Computed values

optPBE-vdW gives WNbSSe3 (P3m1) a volume of 21.7 Å³/atom. In the lab, Co3Ta (Pm-3m) shows a volume of 12.36 Å³/atom (diffraction). HSE06 predicts that L12 Co3Ta (Pm-3m) has a volume of 11.5 Å³/atom. Measurements on unstrained CaMoO4 (I41/a) find a volume of 12.99 Å³/atom (298 K, diffraction). MACE-MPA-0 (machine-learned potential) gives powellite (calcium molybdate) ((001) in-plane biaxial strain of +1%) a volume of 14.0 Å³/atom. As measured, WO3 (P6/mmm) has a volume of 14.99 Å³/atom (diffraction). HSE12s+SOC gives hexagonal tungsten trioxide (P6/mmm) a volume of 14.5 Å³/atom. HSE06 gives PbNiCa (P4/nmm) a volume of 23.7 Å³/atom. PET-OMat-S+D3(BJ) (machine-learned potential) gives Li6Br2ICl3 (P1) a volume of 22.7 Å³/atom. PBEsol predicts that ZnHgSn2As4 (I-4) has a volume of 26.5 Å³/atom. MACE-MPA-0 (machine-learned potential) predicts that Pb3BeN2O (P4/mmm) has a volume of 17.3 Å³/atom. Experiment gives AlTaO4 (C2/m) a volume of 11.73 Å³/atom (diffraction). LDA predicts that aluminum tantalate (F-43m) has a volume of 23.2 Å³/atom. vdW-DF3-opt2 gives GaInSSe (P6_3mc) a volume of 25.5 Å³/atom. MACE-MPA-0 (machine-learned potential) predicts that AgHf4C2S (P-6m2) has a volume of 16.0 Å³/atom. MACE-MPA-0+D3(BJ) (machine-learned potential) predicts that Co4P4SeS3 (R3) ((10-10) in-plane biaxial strain of +2.4%) has a volume of 13.9 Å³/atom.